Calculated properties

* brannerite-type ZnV$_2$O$_6$: DFT-r2SCAN electron effective mass along [010] 1.9 m₀, effective mass of electrons at an angle of 9° to the crystallographic a axis 5.2 m₀, electron effective mass at 9° from the normal to the ab plane 13 m₀
* eta-carbide-type Zr$_4$Pt$_2$O: DFT-r2SCAN optical dielectric constant (real part, 633 nm) 5.0, imaginary relative permittivity (2nk) at 633 nm 19
* C$_{17}$H$_{14}$BrMnN$_2$O$_4$S (P$\bar{1}$, triclinic): r²SCAN+rVV10 average Bader volume per N atom 11.7 Å3, average Bader volume per H atom 6.4 Å3, average Bader volume per Mn atom 8.3 Å3, average Bader volume per C atom 10.2 Å3, average Bader volume per O atom 18.7 Å3, average Bader volume per S atom 25.3 Å3
* Pt1 Zn5 (C2/m, monoclinic): DFT-r2SCAN ρλ figure of merit along the worst transport axis 11.5 ×10⁻¹⁶ Ω m²
* Ag4 Au4 Te1 (I4/mmm, tetragonal): DFT-r2SCAN interband part of Im ε(ω) at a photon energy of 0.5 eV 35, interband part of Im ε(ω) at a photon energy of 0.75 eV 45, interband part of Im ε(ω) at a photon energy of 1 eV 43, interband part of Im ε(ω) at a photon energy of 1.25 eV 40, interband part of Im ε(ω) at a photon energy of 1.5 eV 28, interband part of Im ε(ω) at a photon energy of 2 eV 16
* Cu1 Nb5 (P4/mmm, tetragonal): DFT-r2SCAN reflectance at a wavelength of 450 nm 57 %, reflectance at a wavelength of 550 nm 59 %, reflectance at a wavelength of 633 nm 64 %, reflectance at a wavelength of 650 nm 65 %
* ordered Sc$_2$AgIn$_{0.5}$Al$_{0.5}$ (R$\bar{3}$m, rhombohedral): DFT-r2SCAN bulk modulus 83 GPa
* Cr1 O9 Sn2 Sr3 (C2/m, monoclinic): r²SCAN+U shifted to the HSE06 gap refractive index n at 31° from [100] (λ = 589 nm) 1.99, refractive index at 589 nm at 32° to the c axis 2.13, index of refraction for b-polarized light (589 nm) 2.16
* Cu1 Mo2 Pt9 (P4/mmm, tetragonal): DFT-r2SCAN ΔH$_f$ -0.2 eV per atom
* NaPbPdO4 (C2/c): DFT-r2SCAN Pb 6s orbital occupancy per atom 1.1, mean energy of the filled lead 6s states measured from the valence band edge -7.91 eV, Pb 6p orbital occupancy per atom 0.9, mean energy of the filled lead 6p states measured from the valence band edge -4.64 eV, Pd 4d orbital occupancy per atom 8.2, mean energy of the filled palladium 4d states measured from the valence band edge -3.34 eV
* Ag2 Se4 Tl2 U1 (C2/m, monoclinic): r²SCAN+rVV10 shifted to the HSE06 gap calculated energy difference ΔE (absorption onset minus band gap) 0.09 eV, direct absorption onset at α = 10 μm⁻¹ 2.47 eV, absorption coefficient at 589 nm from direct transitions 3.3 per μm, theoretical maximum power conversion efficiency of a 0.5 μm thick solar cell from direct absorption 26.0 %
* C4 N4 Pt1 Tl2 (P2$_1$/c, monoclinic): DFT-r2SCAN hole effective mass along b 1.6 m₀, a-axis hole effective mass 4.0 m₀, hole effective mass perpendicular to the ab plane 7.0 m₀
* Mo1 O4 V1 Zn1 (C2/c, monoclinic): r²SCAN+U elastic modulus c$_{11}$ 251 GPa, elastic modulus c$_{12}$ 151 GPa, elastic modulus c$_{13}$ 139 GPa, elastic modulus c$_{22}$ 265 GPa, elastic modulus c$_{23}$ 141 GPa, elastic modulus c$_{33}$ 234 GPa
* O1 Sn3 Zr5 (P6$_3$/mcm, hexagonal): DFT-r2SCAN shear modulus G 67.2 GPa, modulus of elasticity 172 GPa, Poisson ratio 0.28, calculated density 7.74 g cm⁻³, B 130 GPa, Ranganathan–Ostoja-Starzewski anisotropy index 0.08
* C$_6$H$_4$CaN$_2$O$_5$ (P2$_1$/c, monoclinic): r²SCAN+rVV10 hole effective mass along b 4.0 m₀, m*$_h$ (8° off [101]) 8.7 m₀, m*$_h$ (17° off [10$\bar{1}$]) 17 m₀
* La2Mg2Zn15 (R-3m): DFT-r2SCAN ρλ figure of merit along the worst transport axis 22.7 ×10⁻¹⁶ Ω m²
* Ni1 Si2 Tb3 (Pnma, orthorhombic): DFT-r2SCAN density of states at the Fermi energy 0.39 per eV per atom
* ZnMn5S8 (F-43m): DFT-r2SCAN (remark: elastically unstable) elastic modulus c$_{11}$ 72.1 GPa, elastic modulus c$_{12}$ 77.1 GPa, elastic modulus c$_{44}$ 40.1 GPa
* VCr2PtN (P4/mmm): DFT-r2SCAN interband part of Im ε(ω) at a photon energy of 0.5 eV 46, interband part of Im ε(ω) at a photon energy of 0.75 eV 34, interband part of Im ε(ω) at a photon energy of 1 eV 30, interband part of Im ε(ω) at a photon energy of 1.25 eV 28, interband part of Im ε(ω) at a photon energy of 1.5 eV 27, interband part of Im ε(ω) at a photon energy of 2 eV 23
* Ca1 In2 O4 (Cmcm, orthorhombic): DFT-r2SCAN V$_{zz}$(Ca) 3.50 ×10²¹ V/m², Ca quadrupolar asymmetry parameter η$_Q$ 0.52, magnitude of the Ca quadrupole coupling constant 3.45 MHz, position of the highest-frequency peak in the calcium NQR spectrum 0.719 MHz, V$_{zz}$(In) -10.6 ×10²¹ V/m², In quadrupolar asymmetry parameter η$_Q$ 0.27
* HfFe4Si2 (Pnnm): DFT-r2SCAN elastic modulus c$_{44}$ 98.0 GPa, elastic modulus c$_{55}$ 137 GPa, elastic modulus c$_{66}$ 127 GPa
* Am1 Li1 O6 Sr1 Te1 (Pc, monoclinic): DFT-r2SCAN energy above hull (E$_{hull}$) 19 meV atom⁻¹, E$_{coh}$ 4.88 eV per atom, calculated density 7.50 g cm⁻³, energy of formation including the spin-orbit interaction -2.388 eV per atom
* CaRh6Si4 (P-6m2): DFT-r2SCAN (remark: metallic, and in good metals electrons carry most of the heat) Pugh ratio (K/G) 2.22, longitudinal elastic wave velocity (v$_l$) 6.40 km/s, shear-wave speed c$_s$ 3.40 km/s, mean acoustic wave velocity 3.80 km/s, Debye temperature 465 K, κ$_L$,min 1.2 W/(m·K)
* Be1 Cr1 Cs2 Se4 (Fddd, orthorhombic): r²SCAN+rVV10 shifted to the HSE06 gap calculated energy difference ΔE (absorption onset minus band gap) 0.04 eV, direct absorption onset at α = 10 μm⁻¹ 1.82 eV, absorption coefficient at 589 nm from direct transitions 5.5 per μm, theoretical maximum power conversion efficiency of a 0.5 μm thick solar cell from direct absorption 30.0 %
* Ag2Se (Pnma): DFT-r2SCAN atomic volume 20 Å³ per atom; vs experimental value: Ag2Se (P212121): volume = 19.80 Å³/atom (diffraction)
* BaCoTe2O8 (C2/m): r²SCAN+U V$_{zz}$(Ba) -17.5 ×10²¹ V/m², Ba quadrupolar asymmetry parameter η$_Q$ 0.02, magnitude of the Ba quadrupole coupling constant 100 MHz, position of the highest-frequency peak in the barium NQR spectrum 50.0 MHz, V$_{zz}$(Co) -9.02 ×10²¹ V/m², Co quadrupolar asymmetry parameter η$_Q$ 0.14
* HfTiSe4 (P2/m): r²SCAN+rVV10 elastic modulus c$_{44}$ 49.1 GPa, elastic modulus c$_{55}$ 12.4 GPa, elastic modulus c$_{66}$ 12.3 GPa, elastic modulus c$_{15}$ -0.2 GPa, elastic modulus c$_{25}$ -3.6 GPa, elastic modulus c$_{35}$ 3.4 GPa
* Al9 Ba1 Pd2 (P6/mmm, hexagonal): DFT-r2SCAN ρλ figure of merit along the worst transport axis 22.7 ×10⁻¹⁶ Ω m²
* Br6 In1 Sc1 Tl2 (R$\bar{3}$, rhombohedral): r²SCAN+rVV10 shifted to the HSE06 gap direct absorption onset at α = 1 μm⁻¹ 3.16 eV, calculated energy difference ΔE (absorption onset minus band gap) 0.27 eV, direct absorption onset at α = 10 μm⁻¹ 3.23 eV, absorption coefficient at 589 nm from direct transitions 0.00 per μm, theoretical maximum power conversion efficiency of a 0.5 μm thick solar cell from direct absorption 3.0 %
* Ca2 Mn1 Pt2 (Immm, orthorhombic): DFT-r2SCAN atomic volume 21 Å³ per atom
* Br4 Fe1 Mg1 (C2/m, monoclinic): r²SCAN+U+rVV10 mean Bader charge on magnesium atoms 1.71 e, mean Bader charge on iron atoms 1.25 e, mean Bader charge on bromine atoms -0.74 e
* C1 Mg1 Mn1 Rh2 (P4/mmm, tetragonal): DFT-r2SCAN CIELAB lightness L* 77, color coordinate a* 1, b* coordinate in CIELAB colour space 0.00, CIELAB chroma C* 1